Calculations on Co3PtSi4 (R3) with DFT-LDA yield a density of states N(E) averaged over approximately EF ± 0.4 eV of 0.361 states/eV per atom.
Calculations on the (001) rutile-type silicon(IV) oxide surface (5.4 Å thick film) with HSE06@PBE yield a computed bandgap energy of 6.2 eV. In the lab, bulk SiO2 (P42/mnm) shows an optical gap of 8.75 eV (single crystal, 290 K, optical absorption threshold).
With MACE-MPA-0 (machine-learned potential), we obtain for a neutral Sc vacancy (site 2 of 2) in yttrium scandium aluminum nitride Y3Sc2AlN6 (P3m1) (36-atom supercell, referenced to the pure elements) an E_f of 8.3 eV.
With WC, we obtain for N substituting for O (site 2 of 3) in HfSi3O8 (C2/m) (6.25% N) a total spin magnetic moment of the cell of 1 μB and a highest spin magnetic moment among all atomic sites of 0.613 μB.
Calculations on Zr on the Ta site in ordered Ta0.5Nb0.5Co3 (Fm-3m) (1 of 4 replaced) with r²SCAN yield a density of states N(E) averaged over approximately EF ± 0.4 eV of 0.869 states/eV per atom.
Calculations on ordered W0.5Mo0.5O3 (Pm) with rev-vdW-DF2 yield a volume of 13 Å3/atom.
With GGA-PBE, we obtain for the (110) elemental silicon-III surface (film thickness: 7.1 Å, termination: H) a nucleus-to-nucleus film thickness excluding hydrogen atoms of 6.829 Å and a d_min (non-H atoms only) of 2.312 Å.
Calculations on the (110) surface of fluorite-type CoSi2 (Fm-3m) (7.5 Å film) with GGA-PBEsol yield a surface energy per unit area of 2.0 J/m^2.
With GGA-PBE, we obtain for the (100) MoPt2-type VNi2 surface (5.1 Å thick film) a WF of 4.4 eV.
Calculations on the (100) In2BAs3 surface (Imm2) (9.8 Å thick film) with r²SCAN yield an ionization potential (IP) of 5.0 eV.
Calculations on CsRbH4P2O8 (Pm) with AM05 (remark: doubtful) yield a hole effective mass mh* harmonically averaged over directions of 4.787 m_0.
Calculations on GeBiSbTe4 (R3m) with DFT-LDA yield a lowest zone-center optical phonon frequency (negative if imaginary) of 36.48 cm⁻¹.